Simulation summary

| compound | symmetry | system | theory | result | measured |
|---|---|---|---|---|---|
| FeNiSe (iron nickel selenide) | P-3m1 | - | HSE06+D3(BJ) | DOS near E_F (about ±0.2 eV) 0.188 states/eV per atom; spin polarisation in the vicinity of the Fermi level -75.67 %; highest spin magnetic moment among all atomic sites 3.066 μ_B | - |
| Co-Ni-Cu compound Co2NiCu2 | C2/m | - | PET-OMat-S (machine-learned potential) | formation energy from the elements 0.10 eV/atom | - |
| KNaTa2O6 | Amm2 | +4.5% biaxial strain in the (001) plane | DFT (PBEsol) | calculated bandgap energy 1.88 eV | - |
| Cs2NaInF6 (cesium sodium indium fluoride) | Fm-3m | - | DFT (r2SCAN) | mean atomic volume 17.5 Å3/atom | volume 17.65 Å³/atom (diffraction) |
| Hf2MnCo3 | R-3m | -1.5% biaxial strain in the (0001) plane | WC | magnetic moment 0.36 μB/atom | - |
| CoNi2 | P-3m1 | - | MACE-MPA-0 (machine-learned potential) | formation energy from the elements 0.00 eV/atom | - |
| SrMoWS6 (strontium molybdenum tungsten sulfide) | C2 | - | hybrid DFT (HSE06) | calculated bandgap energy 1.18 eV | - |
| MgIn2S4 (magnesium indium sulfide) | R-3m | - | DFT-LDA | formation energy from the elements -0.95 eV/atom | - |